* trigonal TiTaSiC<sub>3</sub> (space group P3m1, No. 156): HSE (remark: without LO-TO splitting) highest optical phonon frequency at Γ 742 cm^-1
* tetragonal In<sub>5</sub>AgS<sub>4</sub>Se<sub>4</sub> (space group P-42m, No. 111): GGA-PBEsol (remark: without LO-TO splitting) highest optical phonon frequency at Γ 310 cm^-1
* tetragonal ZnPtHfSc (space group P4mm, No. 99): GGA-PBEsol (remark: without LO-TO splitting) highest optical phonon frequency at Γ 241 cm^-1
* monoclinic AlIn<sub>2</sub>As<sub>3</sub> (space group Cm, No. 8): GGA-PBEsol (remark: without LO-TO splitting) highest optical phonon frequency at Γ 247 cm^-1
* tetragonal CdSiBi<sub>2</sub> (space group I-42d, No. 122), -2% uniaxial deformation along [100]: r²SCAN (remark: without LO-TO splitting) highest optical phonon frequency at Γ 300 cm^-1
* monoclinic RuP<sub>4</sub> (space group P2<sub>1</sub>/c, No. 14), in the CdP<sub>4</sub> lattice: PET-OMAD-S (machine-learned potential) (remark: without LO-TO splitting) highest optical phonon frequency at Γ 378 cm^-1
* trigonal Mg<sub>2</sub>CaPAs (space group P3m1, No. 156): GGA-PBEsol (remark: without LO-TO splitting) highest optical phonon frequency at Γ 309 cm^-1
* NbW4Mo (space group C2/m), at 6 GPa: PET-OMAD-S (machine-learned potential) (remark: without LO-TO splitting) highest optical phonon frequency at Γ 272 cm^-1
* PCl3 (space group P63), at 1.5 GPa: rVV10 (remark: without LO-TO splitting) highest optical phonon frequency at Γ 467 cm^-1
* cubic ZrLu<sub>3</sub> (space group Pm-3m, No. 221): SOGGA (remark: without LO-TO splitting) highest optical phonon frequency at Γ 135 cm^-1
* SrNiCu2 (space group R3m): LDA (remark: without LO-TO splitting) highest optical phonon frequency at Γ 280 cm^-1
* HfZn3 (space group Pm-3m): MACE-MPA-0 (machine-learned potential) (remark: without LO-TO splitting) highest optical phonon frequency at Γ 163 cm^-1
* Al3BP3Sb (space group P3m1), at 6 GPa: GGA-PBEsol (remark: without LO-TO splitting) highest optical phonon frequency at Γ 561 cm^-1
* hexagonal NaKRbAs (space group P6<sub>3</sub>mc, No. 186): GGA-PBEsol (remark: without LO-TO splitting) highest optical phonon frequency at Γ 157 cm^-1
* hcp Ag (space group P63/mmc), +2.25% shear strain between [0001] and [11-20]: PET-OMat-S (machine-learned potential) (remark: without LO-TO splitting) highest optical phonon frequency at Γ 158 cm^-1
* A15 IrTi<sub>3</sub>, (001) biaxial strain, ε<sub>∥</sub> = +3.6%, ε<sub>⊥</sub> = 0: SevenNet-l3i5 (machine-learned potential) (remark: without LO-TO splitting) highest optical phonon frequency at Γ 309 cm^-1
* cubic PdPtTiMg (space group F-43m, No. 216): EAM (force field) (remark: without LO-TO splitting) highest optical phonon frequency at Γ 327 cm^-1
* wurtzite CdS (space group P63mc), +2% uniaxial strain along [0001]: r²SCAN (remark: without LO-TO splitting) highest optical phonon frequency at Γ 292 cm^-1; vs expt.: CdS (F-43m): highest zone-centre phonon 246 cm⁻¹ (film, 4.1 nm, 100 K, in situ resonant Raman)
* rhombohedral HfLa<sub>2</sub>MgO<sub>6</sub> (space group R-3, No. 148), in the MgLa<sub>2</sub>GeO<sub>6</sub> lattice: LDA+U (remark: without LO-TO splitting) highest optical phonon frequency at Γ 840 cm^-1
* ilmenite NbNaO<sub>3</sub>: r²SCAN (remark: without LO-TO splitting) highest optical phonon frequency at Γ 794 cm^-1
* tetragonal ZnAu<sub>5</sub>Ba (space group I-4m2, No. 119): GGA-PBEsol (remark: without LO-TO splitting) highest optical phonon frequency at Γ 161 cm^-1
* cubic Bi<sub>4</sub>PtPd<sub>3</sub>Gd<sub>4</sub> (space group P-43m, No. 215): GGA-PBEsol (remark: without LO-TO splitting) highest optical phonon frequency at Γ 144 cm^-1
* tetragonal In<sub>2</sub>GeS (space group I-42d, No. 122): PET-MAD-S 1.6 (machine-learned potential) (remark: without LO-TO splitting) highest optical phonon frequency at Γ 245 cm^-1
* GaAlP2 (space group R3m), +1.5% biaxial strain in the (0001) plane: N12 (remark: without LO-TO splitting) highest optical phonon frequency at Γ 442 cm^-1